formula; space group; case; measured; functional; remark; result
SnHfSr2O6; #225; lattice parameters set to Sr2HfGeO6 values; -; DFT-PBEsol; -; calculated lowest direct bandgap 5.112 eV
ordered Ga2S1.5Te1.5; #71; -; -; r²SCAN+rVV10; -; density of states N(E) averaged over approximately EF ± 0.2 eV 0.392 states/eV per atom
MgPt6Li; #123; -; -; PET-OMAD-S (machine-learned potential); -; formation energy from the elements -0.5 eV per atom
tin(IV) selenide; #122; -; SnSe2 (1T, CdI2-type, P-3m1): Debye temperature 180 K (powder, calorimetric, low-temperature heat capacity); DFT-PBE; -; "elastic stiffness c33 21.24 GPa; elastic stiffness c44 9.19 GPa; Poisson's ratio (Hill) 0.247; isotropic aggregate VP 2.021 km/s; transverse elastic wave velocity in the polycrystal 1.172 km/s; Debye temperature (elastic) 118.8 K"
Cu3NiIr2Co2; #1; -; -; LAK; -; magnetic moment 0.8 μB/atom
GaLiSSe; #156; (0001) in-plane biaxial strain of -2%; -; PBE+D3(BJ); -; "a-axis length 3.785 angstrom; lattice constant c 13.06 angstrom; theoretical density 3.849 g/cm^3; average distance from each atom to its closest neighbor 2.397 angstrom; shortest Ga nearest-neighbour distance 2.422 angstrom; longest Ga bond length in the first coordination shell 2.482 angstrom"
4H-zinc(II) sulfide; -; (0001) in-plane biaxial strain of -3%; -; PET-MAD-S 1.6+D3(BJ) (machine-learned potential); -; "E(ε) − E(0) 17.69 meV per atom; average of the two in-plane principal stresses (tension taken as positive) -5.095 GPa"
2H-tungsten diselenide; #194; -; band gap 1.2 eV (2H); DFT (LDA); -; calculated electronic band gap 0.8 eV
Cu2AgPt; #166; uniaxial strain ε = -0.8% along [0001]; -; DFT-PBE; doubtful; E(ε) − E(0) 0.549 meV per atom
rock-salt InAs; Fm-3m; -; InAs (F-43m): band gap 0.36 eV; PW91; -; calculated electronic band gap 0.0 eV
MoWS2Te2; #187; (10-10) in-plane biaxial strain of +0.5%; -; rev-vdW-DF2; -; "E(ε) − E(0) 0.101 meV per atom; average of the two in-plane principal stresses (tension taken as positive) 0.429 GPa"
purple plague (AuAl2); #225; -; band gap 0 eV (a metal, no gap); SCAN; -; calculated electronic band gap 0.0 eV